{"formula": "Cu2FeSnTe4", "sg": "I-42m", "case": "temperature: 300", "xc": "Boltzmann equation in the hybrid HSE06", "remark": "without scattering by spins", "mean phonon thermal conductivity at 300 K from Boltzmann transport with the HSE06 hybrid functional [W/mK]": 7.64, "smallest eigenvalue of κ_lat (HSE06, phonon BTE, T = 300 K) [W/mK]": 7.15, "HSE06 Boltzmann-transport lattice thermal conductivity anisotropy (highest/lowest direction) at 300 K": 1.10}
{"formula": "M-YTaO4", "sg": "C2/c", "case": "temperature: 300", "xc": "Boltzmann equation in the hybrid HSE06", "mean phonon thermal conductivity at 300 K from Boltzmann transport with the HSE06 hybrid functional [W/mK]": 5.56, "smallest eigenvalue of κ_lat (HSE06, phonon BTE, T = 300 K) [W/mK]": 4.19, "HSE06 Boltzmann-transport lattice thermal conductivity anisotropy (highest/lowest direction) at 300 K": 1.54, "average phonon linewidth as a percentage of frequency at 300 K from a BTE calculation at the HSE06 level [%]": 2.21, "coherence fraction κC/κL at 300 K (HSE06, BTE) [%]": 7.28}
{"formula": "Lu6UO12", "sg": "R-3", "case": "temperature: 300", "xc": "Boltzmann equation in the hybrid HSE06", "mean phonon thermal conductivity at 300 K from Boltzmann transport with the HSE06 hybrid functional [W/mK]": 5.33, "smallest eigenvalue of κ_lat (HSE06, phonon BTE, T = 300 K) [W/mK]": 4.77, "HSE06 Boltzmann-transport lattice thermal conductivity anisotropy (highest/lowest direction) at 300 K": 1.35, "average phonon linewidth as a percentage of frequency at 300 K from a BTE calculation at the HSE06 level [%]": 2.21, "coherence fraction κC/κL at 300 K (HSE06, BTE) [%]": 8.98}
{"formula": "Ca3(BO3)P", "sg": "P63/mmc", "case": "temperature: 300", "xc": "Boltzmann equation in the hybrid HSE06", "mean phonon thermal conductivity at 300 K from Boltzmann transport with the HSE06 hybrid functional [W/mK]": 3.04, "smallest eigenvalue of κ_lat (HSE06, phonon BTE, T = 300 K) [W/mK]": 2.87, "HSE06 Boltzmann-transport lattice thermal conductivity anisotropy (highest/lowest direction) at 300 K": 1.18, "average phonon linewidth as a percentage of frequency at 300 K from a BTE calculation at the HSE06 level [%]": 2.85, "coherence fraction κC/κL at 300 K (HSE06, BTE) [%]": 11.29}
{"formula": "melilite-type Y2Be2SiO7", "case": "temperature: 300", "xc": "Boltzmann equation in the hybrid HSE06", "mean phonon thermal conductivity at 300 K from Boltzmann transport with the HSE06 hybrid functional [W/mK]": 7.10, "smallest eigenvalue of κ_lat (HSE06, phonon BTE, T = 300 K) [W/mK]": 6.85, "HSE06 Boltzmann-transport lattice thermal conductivity anisotropy (highest/lowest direction) at 300 K": 1.11, "average phonon linewidth as a percentage of frequency at 300 K from a BTE calculation at the HSE06 level [%]": 1.70, "coherence fraction κC/κL at 300 K (HSE06, BTE) [%]": 8.51}
{"formula": "ordered Hg0.75Zn0.25Te", "sg": "I-42m", "case": "temperature: 300", "xc": "Boltzmann equation in the hybrid HSE06", "remark": "k-mesh untested", "mean phonon thermal conductivity at 300 K from Boltzmann transport with the HSE06 hybrid functional [W/mK]": 1.01, "smallest eigenvalue of κ_lat (HSE06, phonon BTE, T = 300 K) [W/mK]": 1.01, "HSE06 Boltzmann-transport lattice thermal conductivity anisotropy (highest/lowest direction) at 300 K": 1.01}
{"formula": "In2GeSe", "sg": "I-42d", "case": "temperature: 300", "xc": "Boltzmann equation in the hybrid HSE06", "mean phonon thermal conductivity at 300 K from Boltzmann transport with the HSE06 hybrid functional [W/mK]": 5.80, "smallest eigenvalue of κ_lat (HSE06, phonon BTE, T = 300 K) [W/mK]": 5.61, "HSE06 Boltzmann-transport lattice thermal conductivity anisotropy (highest/lowest direction) at 300 K": 1.05, "average phonon linewidth as a percentage of frequency at 300 K from a BTE calculation at the HSE06 level [%]": 1.45, "coherence fraction κC/κL at 300 K (HSE06, BTE) [%]": 1.87}
{"formula": "HgIn2S4", "sg": "Fd-3m", "case": "temperature: 300", "xc": "Boltzmann equation in the hybrid HSE06", "mean phonon thermal conductivity at 300 K from Boltzmann transport with the HSE06 hybrid functional [W/mK]": 1.90, "smallest eigenvalue of κ_lat (HSE06, phonon BTE, T = 300 K) [W/mK]": 1.90, "HSE06 Boltzmann-transport lattice thermal conductivity anisotropy (highest/lowest direction) at 300 K": 1.00, "average phonon linewidth as a percentage of frequency at 300 K from a BTE calculation at the HSE06 level [%]": 3.84, "coherence fraction κC/κL at 300 K (HSE06, BTE) [%]": 14.65}
{"formula": "inverse spinel Mg2SnO4", "sg": "Imma", "case": "temperature: 300", "xc": "Boltzmann equation in the hybrid HSE06", "mean phonon thermal conductivity at 300 K from Boltzmann transport with the HSE06 hybrid functional [W/mK]": 22.80, "smallest eigenvalue of κ_lat (HSE06, phonon BTE, T = 300 K) [W/mK]": 19.72, "HSE06 Boltzmann-transport lattice thermal conductivity anisotropy (highest/lowest direction) at 300 K": 1.43, "average phonon linewidth as a percentage of frequency at 300 K from a BTE calculation at the HSE06 level [%]": 0.91, "coherence fraction κC/κL at 300 K (HSE06, BTE) [%]": 1.67}
{"formula": "spinel ZnIn2O4", "sg": "Fd-3m", "case": "temperature: 300", "xc": "Boltzmann equation in the hybrid HSE06", "mean phonon thermal conductivity at 300 K from Boltzmann transport with the HSE06 hybrid functional [W/mK]": 17.09, "smallest eigenvalue of κ_lat (HSE06, phonon BTE, T = 300 K) [W/mK]": 17.09, "HSE06 Boltzmann-transport lattice thermal conductivity anisotropy (highest/lowest direction) at 300 K": 1.00, "average phonon linewidth as a percentage of frequency at 300 K from a BTE calculation at the HSE06 level [%]": 1.61, "coherence fraction κC/κL at 300 K (HSE06, BTE) [%]": 2.57}
{"formula": "BeAl2Te4", "sg": "I-4", "case": "temperature: 300", "xc": "Boltzmann equation in the hybrid HSE06", "mean phonon thermal conductivity at 300 K from Boltzmann transport with the HSE06 hybrid functional [W/mK]": 9.51, "smallest eigenvalue of κ_lat (HSE06, phonon BTE, T = 300 K) [W/mK]": 9.43, "HSE06 Boltzmann-transport lattice thermal conductivity anisotropy (highest/lowest direction) at 300 K": 1.01, "average phonon linewidth as a percentage of frequency at 300 K from a BTE calculation at the HSE06 level [%]": 0.50, "coherence fraction κC/κL at 300 K (HSE06, BTE) [%]": 0.38}
{"formula": "CdSiP2 chalcopyrite", "case": "temperature: 300", "measured": "thermal conductivity 13.6 W/(m K) (295 K)", "xc": "Boltzmann equation in the hybrid HSE06", "mean phonon thermal conductivity at 300 K from Boltzmann transport with the HSE06 hybrid functional [W/mK]": 13.77, "smallest eigenvalue of κ_lat (HSE06, phonon BTE, T = 300 K) [W/mK]": 12.78, "HSE06 Boltzmann-transport lattice thermal conductivity anisotropy (highest/lowest direction) at 300 K": 1.12, "average phonon linewidth as a percentage of frequency at 300 K from a BTE calculation at the HSE06 level [%]": 0.79, "coherence fraction κC/κL at 300 K (HSE06, BTE) [%]": 0.68}
{"formula": "Ca2HfO4", "sg": "Pbam", "case": "temperature: 300", "xc": "Boltzmann equation in the hybrid HSE06", "mean phonon thermal conductivity at 300 K from Boltzmann transport with the HSE06 hybrid functional [W/mK]": 8.67, "smallest eigenvalue of κ_lat (HSE06, phonon BTE, T = 300 K) [W/mK]": 5.82, "HSE06 Boltzmann-transport lattice thermal conductivity anisotropy (highest/lowest direction) at 300 K": 2.40, "average phonon linewidth as a percentage of frequency at 300 K from a BTE calculation at the HSE06 level [%]": 2.01, "coherence fraction κC/κL at 300 K (HSE06, BTE) [%]": 4.60}
{"formula": "calcite-type VBO3", "sg": "R-3c", "case": "temperature: 300", "xc": "Boltzmann equation in the hybrid HSE06", "remark": "without scattering by spins", "mean phonon thermal conductivity at 300 K from Boltzmann transport with the HSE06 hybrid functional [W/mK]": 33.75, "smallest eigenvalue of κ_lat (HSE06, phonon BTE, T = 300 K) [W/mK]": 32.20, "HSE06 Boltzmann-transport lattice thermal conductivity anisotropy (highest/lowest direction) at 300 K": 1.07}
{"formula": "ordered Ge0.5Si0.5O2", "sg": "P3121", "case": "temperature: 300", "xc": "Boltzmann equation in the hybrid HSE06", "mean phonon thermal conductivity at 300 K from Boltzmann transport with the HSE06 hybrid functional [W/mK]": 5.04, "smallest eigenvalue of κ_lat (HSE06, phonon BTE, T = 300 K) [W/mK]": 3.82, "HSE06 Boltzmann-transport lattice thermal conductivity anisotropy (highest/lowest direction) at 300 K": 1.96, "mean relative phonon linewidth at 300 K (HSE06) [%]": 1.9, "fraction of the lattice thermal conductivity due to wave-like tunneling at 300 K with the HSE06 hybrid functional [%]": 7.72}
{"formula": "Ca5VO6", "sg": "C2/m", "case": "temperature: 300", "xc": "Boltzmann equation in the hybrid HSE06", "remark": "without scattering by spins", "mean phonon thermal conductivity at 300 K from Boltzmann transport with the HSE06 hybrid functional [W/mK]": 14.71, "smallest principal value of the lattice thermal conductivity tensor at 300 K (HSE06) [W/mK]": 13.03, "κL,max/κL,min (HSE06, 300 K)": 1.37}
{"formula": "AgCrF6", "sg": "P-1", "case": "temperature: 300", "xc": "Boltzmann equation in the hybrid HSE06", "remark": "without scattering by spins", "mean phonon thermal conductivity at 300 K from Boltzmann transport with the HSE06 hybrid functional [W/mK]": 1.98, "smallest eigenvalue of κ_lat (HSE06, phonon BTE, T = 300 K) [W/mK]": 0.93, "HSE06 Boltzmann-transport lattice thermal conductivity anisotropy (highest/lowest direction) at 300 K": 3.29}
{"formula": "Mg2Al2S5", "sg": "P-3m1", "case": "temperature: 300", "xc": "Boltzmann equation in the hybrid HSE06+D3", "mean phonon thermal conductivity at 300 K from Boltzmann transport with the HSE06 hybrid functional [W/mK]": 11.90, "smallest eigenvalue of κ_lat (HSE06, phonon BTE, T = 300 K) [W/mK]": 2.19, "HSE06 Boltzmann-transport lattice thermal conductivity anisotropy (highest/lowest direction) at 300 K": 7.63, "average phonon linewidth as a percentage of frequency at 300 K from a BTE calculation at the HSE06 level [%]": 1.19, "coherence fraction κC/κL at 300 K (HSE06, BTE) [%]": 1.63}
{"formula": "ordered Mg0.5Hg0.5O", "sg": "R-3m", "case": "temperature: 300", "xc": "Boltzmann equation in the hybrid HSE06", "mean phonon thermal conductivity at 300 K from Boltzmann transport with the HSE06 hybrid functional [W/mK]": 17.63, "smallest eigenvalue of κ_lat (HSE06, phonon BTE, T = 300 K) [W/mK]": 13.52, "HSE06 Boltzmann-transport lattice thermal conductivity anisotropy (highest/lowest direction) at 300 K": 1.91, "average phonon linewidth as a percentage of frequency at 300 K from a BTE calculation at the HSE06 level [%]": 2.59, "coherence fraction κC/κL at 300 K (HSE06, BTE) [%]": 1.30}
{"formula": "CdInSbTe", "sg": "R3m", "case": "temperature: 300", "xc": "Boltzmann equation in the hybrid HSE06", "mean phonon thermal conductivity at 300 K from Boltzmann transport with the HSE06 hybrid functional [W/mK]": 6.54, "smallest eigenvalue of κ_lat (HSE06, phonon BTE, T = 300 K) [W/mK]": 6.19, "HSE06 Boltzmann-transport lattice thermal conductivity anisotropy (highest/lowest direction) at 300 K": 1.09, "average phonon linewidth as a percentage of frequency at 300 K from a BTE calculation at the HSE06 level [%]": 1.38, "coherence fraction κC/κL at 300 K (HSE06, BTE) [%]": 0.77}
{"formula": "ordered Mg0.5Cd0.25Zn0.25S", "sg": "I-42m", "case": "temperature: 300", "xc": "Boltzmann equation in the hybrid HSE06", "mean phonon thermal conductivity at 300 K from Boltzmann transport with the HSE06 hybrid functional [W/mK]": 10.56, "smallest eigenvalue of κ_lat (HSE06, phonon BTE, T = 300 K) [W/mK]": 8.62, "HSE06 Boltzmann-transport lattice thermal conductivity anisotropy (highest/lowest direction) at 300 K": 1.34, "average phonon linewidth as a percentage of frequency at 300 K from a BTE calculation at the HSE06 level [%]": 1.12, "coherence fraction κC/κL at 300 K (HSE06, BTE) [%]": 1.25}
{"formula": "spinel MgRh2O4", "case": "temperature: 300", "xc": "Boltzmann equation in the hybrid HSE06", "mean phonon thermal conductivity at 300 K from Boltzmann transport with the HSE06 hybrid functional [W/mK]": 70.57, "smallest eigenvalue of κ_lat (HSE06, phonon BTE, T = 300 K) [W/mK]": 70.57, "HSE06 Boltzmann-transport lattice thermal conductivity anisotropy (highest/lowest direction) at 300 K": 1.00, "average phonon linewidth as a percentage of frequency at 300 K from a BTE calculation at the HSE06 level [%]": 0.50, "coherence fraction κC/κL at 300 K (HSE06, BTE) [%]": 1.00}
{"formula": "Y2O2Te", "sg": "C2/c", "case": "temperature: 300", "xc": "Boltzmann equation in the hybrid HSE06", "mean phonon thermal conductivity at 300 K from Boltzmann transport with the HSE06 hybrid functional [W/mK]": 5.14, "smallest principal value of the lattice thermal conductivity tensor at 300 K (HSE06) [W/mK]": 2.53, "HSE06 Boltzmann-transport lattice thermal conductivity anisotropy (highest/lowest direction) at 300 K": 2.69, "average phonon linewidth as a percentage of frequency at 300 K from a BTE calculation at the HSE06 level [%]": 1.79, "coherence fraction κC/κL at 300 K (HSE06, BTE) [%]": 4.53}
{"formula": "Mg2ZnTe3", "sg": "Cmc21", "case": "temperature: 300, grain: 20", "xc": "Boltzmann equation in the hybrid HSE06", "mean phonon thermal conductivity at 300 K from Boltzmann transport with the HSE06 hybrid functional [W/mK]": 9.58, "smallest eigenvalue of κ_lat (HSE06, phonon BTE, T = 300 K) [W/mK]": 8.69, "HSE06 Boltzmann-transport lattice thermal conductivity anisotropy (highest/lowest direction) at 300 K": 1.23, "average phonon linewidth as a percentage of frequency at 300 K from a BTE calculation at the HSE06 level [%]": 1.04, "coherence fraction κC/κL at 300 K (HSE06, BTE) [%]": 0.87, "HSE06 mean lattice thermal conductivity κ_lat at 300 K including boundary scattering in 20 nm grains [W/mK]": 1.92}
{"formula": "ilmenite-type MgGeO3", "sg": "R-3", "case": "temperature: 300, grain: 20", "xc": "Boltzmann equation in the hybrid HSE06", "mean phonon thermal conductivity at 300 K from Boltzmann transport with the HSE06 hybrid functional [W/mK]": 16.29, "smallest eigenvalue of κ_lat (HSE06, phonon BTE, T = 300 K) [W/mK]": 13.92, "HSE06 Boltzmann-transport lattice thermal conductivity anisotropy (highest/lowest direction) at 300 K": 1.26, "average phonon linewidth as a percentage of frequency at 300 K from a BTE calculation at the HSE06 level [%]": 1.21, "coherence fraction κC/κL at 300 K (HSE06, BTE) [%]": 2.30, "HSE06 mean lattice thermal conductivity κ_lat at 300 K including boundary scattering in 20 nm grains [W/mK]": 5.62}
{"formula": "SrGa2O4", "sg": "P21/m", "case": "temperature: 300", "xc": "Boltzmann equation in the hybrid HSE06", "mean phonon thermal conductivity at 300 K from Boltzmann transport with the HSE06 hybrid functional [W/mK]": 8.18, "smallest eigenvalue of κ_lat (HSE06, phonon BTE, T = 300 K) [W/mK]": 6.17, "HSE06 Boltzmann-transport lattice thermal conductivity anisotropy (highest/lowest direction) at 300 K": 1.65, "average phonon linewidth as a percentage of frequency at 300 K from a BTE calculation at the HSE06 level [%]": 2.37, "coherence fraction κC/κL at 300 K (HSE06, BTE) [%]": 5.55}
{"formula": "CuPdSbS3", "sg": "P212121", "case": "temperature: 300", "xc": "Boltzmann equation in the hybrid HSE06", "mean phonon thermal conductivity at 300 K from Boltzmann transport with the HSE06 hybrid functional [W/mK]": 3.09, "smallest eigenvalue of κ_lat (HSE06, phonon BTE, T = 300 K) [W/mK]": 2.41, "HSE06 Boltzmann-transport lattice thermal conductivity anisotropy (highest/lowest direction) at 300 K": 1.81, "average phonon linewidth as a percentage of frequency at 300 K from a BTE calculation at the HSE06 level [%]": 1.75, "coherence fraction κC/κL at 300 K (HSE06, BTE) [%]": 4.39}
{"formula": "Mg2HgS3", "sg": "Fdd2", "case": "temperature: 300", "xc": "Boltzmann equation in the hybrid HSE06", "mean phonon thermal conductivity at 300 K from Boltzmann transport with the HSE06 hybrid functional [W/mK]": 2.26, "smallest eigenvalue of κ_lat (HSE06, phonon BTE, T = 300 K) [W/mK]": 1.99, "HSE06 Boltzmann-transport lattice thermal conductivity anisotropy (highest/lowest direction) at 300 K": 1.25, "average phonon linewidth as a percentage of frequency at 300 K from a BTE calculation at the HSE06 level [%]": 2.10}
{"formula": "Li8TiO6", "sg": "P63cm", "case": "temperature: 300", "xc": "Boltzmann equation in the hybrid HSE06", "mean phonon thermal conductivity at 300 K from Boltzmann transport with the HSE06 hybrid functional [W/mK]": 5.92, "smallest eigenvalue of κ_lat (HSE06, phonon BTE, T = 300 K) [W/mK]": 5.83, "HSE06 Boltzmann-transport lattice thermal conductivity anisotropy (highest/lowest direction) at 300 K": 1.02, "average phonon linewidth as a percentage of frequency at 300 K from a BTE calculation at the HSE06 level [%]": 3.24, "coherence fraction κC/κL at 300 K (HSE06, BTE) [%]": 13.83}
{"formula": "CsAcNb2O7", "sg": "P4/mmm", "case": "temperature: 300", "xc": "Boltzmann equation in the hybrid HSE06", "mean phonon thermal conductivity at 300 K from Boltzmann transport with the HSE06 hybrid functional [W/mK]": 2.86, "smallest eigenvalue of κ_lat (HSE06, phonon BTE, T = 300 K) [W/mK]": 0.83, "HSE06 Boltzmann-transport lattice thermal conductivity anisotropy (highest/lowest direction) at 300 K": 4.67, "average phonon linewidth as a percentage of frequency at 300 K from a BTE calculation at the HSE06 level [%]": 4.55, "coherence fraction κC/κL at 300 K (HSE06, BTE) [%]": 13.48}
{"formula": "SrLu2O4", "sg": "Cmcm", "case": "temperature: 300", "xc": "Boltzmann equation in the hybrid HSE06", "mean phonon thermal conductivity at 300 K from Boltzmann transport with the HSE06 hybrid functional [W/mK]": 8.41, "smallest eigenvalue of κ_lat (HSE06, phonon BTE, T = 300 K) [W/mK]": 5.91, "HSE06 Boltzmann-transport lattice thermal conductivity anisotropy (highest/lowest direction) at 300 K": 2.00, "average phonon linewidth as a percentage of frequency at 300 K from a BTE calculation at the HSE06 level [%]": 2.01, "coherence fraction κC/κL at 300 K (HSE06, BTE) [%]": 4.03}
{"formula": "BeAl2SiN4", "sg": "Pc", "case": "temperature: 300", "xc": "Boltzmann equation in the hybrid HSE06", "mean phonon thermal conductivity at 300 K from Boltzmann transport with the HSE06 hybrid functional [W/mK]": 119.88, "smallest eigenvalue of κ_lat (HSE06, phonon BTE, T = 300 K) [W/mK]": 105.02, "HSE06 Boltzmann-transport lattice thermal conductivity anisotropy (highest/lowest direction) at 300 K": 1.22, "mean relative phonon linewidth at 300 K (HSE06) [%]": 0.2, "coherence fraction κC/κL at 300 K (HSE06, BTE) [%]": 0.15}